DFT results

- In$_4$O$_{12}$ScY$_3$ (space group Pm): r2SCAN meta-GGA formation energy per atom -2.79 eV per atom
- Ba$_5$Hf$_4$S$_{13}$ (space group I4/mmm): mTASK computed E$_g$^dir 1.969 eV
- CKN (space group Cc): GGA-PBEsol median photon energy hν for optical transitions 9.657 eV
- MnNiSi$_4$ (space group P4/mmm): RPA@PBEsol (remark: doubtful: it includes the strain energy of another functional's geometry) formation energy per atom -0.19 eV per atom
- PbSi$_2$SnTi$_4$ (space group P2/m): r2SCAN meta-GGA mean distance between the silicon site and the 6 closest atoms 2.480 Å
- NbMo3Se7Te (space group P3m1), +2% biaxial strain in the (0001) plane: r²SCAN-L computed VBM–CBM gap 0.00 eV
- Al$_2$C$_2$Cr$_3$Nb (space group P3m1): HISS (remark: doubtful: the average over energy may be far from the value at the Fermi level itself, and can even change the other way) D(E) averaged from about 0.2 eV below to about 0.2 eV above E$_F$ 0.254 states/eV per atom
- Sc$_3$Si$_4$Zn$_4$ (space group Immm): r2SCAN meta-GGA longest Zn bond length in the first coordination shell 2.883 Å
- 4H-Si (space group P63/mmc): PBEsol0 computed E$_g$^dir 2.669 eV [expt.: Si (Fd-3m): smallest direct gap = 3.4 eV (298 K, at Γ)]
- HfAgZn2 (space group Fm-3m): MACE-MPA-0 (machine-learned potential) isotropic shear modulus μ (Hill approximation) 49.08 GPa, VRH-averaged elastic modulus E 127.5 GPa, elastic stiffness c11 143.8 GPa, elastic stiffness c12 86.13 GPa, elastic stiffness c44 70.13 GPa, Poisson's ratio ν$_H$ in the Hill approximation 0.298
- beta-AgGaO$_2$: PET-OMat-S (machine-learned potential) average volume per atom 14.2 Å³ per atom [expt.: volume = 13.59 Å³/atom (293 K, diffraction)]
- LuSe$_4$Ta (space group P2/c): HSE06 hybrid DFT computed VBM–CBM gap 1.16 eV
- Y3AsO6 (space group R-3): AM05 (remark: doubtful: it includes the strain energy of another functional's geometry) formation energy per atom -2.86 eV per atom
- VSnO4 (space group I41md), spins up-down-up-down: GGA-PBEsol maximum spin magnetic moment on a single atom 0.828 μ_B, ΔE vs. the state converged from a ferromagnetic initial guess 64.62 meV per V atom
- WAlCu (space group I4mm): r2SCAN meta-GGA optical reflectivity at a wavelength of 589 nm 51.08 %, k at 589 nm 2.797, refractive index n (λ = 193 nm) 1.556
- AgIrCu2Al2 (space group Fmm2): HSE06 hybrid DFT computed VBM–CBM gap 0.00 eV
- Au7Cu2 (space group P-31m): DFT-LDA computed VBM–CBM gap 0.00 eV
- A-type O$_3$Y$_2$, under uniaxial strain of -3% in the [11$\bar{2}$0] direction, other dimensions fixed: HSE06 hybrid DFT mean nearest-neighbour distance 2.232 Å, shortest O–neighbor distance in the first coordination shell 2.163 Å, longest O bond length in the first coordination shell 2.573 Å
- In8As3Sb5 (space group C222), on the lattice of In8P3Sb5: GGA-PBEsol D(E) averaged from about 0.4 eV below to about 0.4 eV above E$_F$ 0.401 states/eV per atom
- Cl$_4$FNa$_2$Ti (space group P4/mmm): r2SCAN meta-GGA average volume per atom 23.1 Å³ per atom
- Ge$_2$SeSnTe$_2$ (space group I4/mmm): r²SCAN+rVV10 (remark: doubtful: it includes the strain energy of another functional's geometry) formation energy per atom -0.14 eV per atom
- Ga$_4$Ti$_3$ (space group Immm): PET-OMAD-S (machine-learned potential) average volume per atom 15.4 Å³ per atom
- Cu$_2$S$_4$SnZn (space group Pmn2$_1$), (010) in-plane biaxial strain of -1.2%: r2SCAN meta-GGA average volume per atom 19.6 Å³ per atom [expt.: unstrained Cu2S4SnZn (I-4): volume = 20.02 Å³/atom (293 K, diffraction)]
- ordered Mg$_{0.25}$Hg$_{0.5}$Zn$_{0.25}$Se (space group Ama2): GGA-PBEsol formation energy per atom -0.54 eV per atom
- Cs3SF (space group Pm-3m), on the lattice of Rb3SF: evGW@r²SCAN (remark: doubtful: the result may have an error that comes from the set-up or the analysis) energy at which optical absorption first reaches 10 per micrometre 5.339 eV, optical reflectivity at a wavelength of 589 nm 8.872 %, refractive index n (λ = 589 nm) 1.849, refractive index n (λ = 193 nm) 2.444, k at 193 nm 0.682
- GeK$_2$MgS$_4$ (space group I$\bar{4}$2m): r2SCAN meta-GGA average volume per atom 23.9 Å³ per atom
- AuBaMg (space group P4/nmm): mBEEF formation energy per atom -0.67 eV per atom
- PtNi7 (space group P-6m2): EAM (force field) average volume per atom 11.1 Å³ per atom
- Co$_3$Ni$_3$Ru$_2$ (space group Pmmm): HSE12s computed VBM–CBM gap 0.00 eV
- Nb$_3$Ru$_5$Ti$_2$ (space group P4/mmm): PET-MAD-S 1.6 (machine-learned potential) formation energy per atom -0.50 eV per atom
- GaHf$_4$Pt (space group I422): PET-OMAD-S (machine-learned potential) elastic stiffness c44 44.96 GPa, Poisson's ratio ν$_H$ in the Hill approximation 0.405, polycrystalline longitudinal elastic wave velocity v$_l$ 3.415 km/s, transverse wave speed c$_T$ in a polycrystalline solid 1.362 km/s, Debye temperature from elastic constants 171.7 K
- Cl$_6$Rb$_2$ScTl (space group P4/mmm): r2SCAN meta-GGA D(E) averaged from about 0.2 eV below to about 0.2 eV above E$_F$ 0.162 states/eV per atom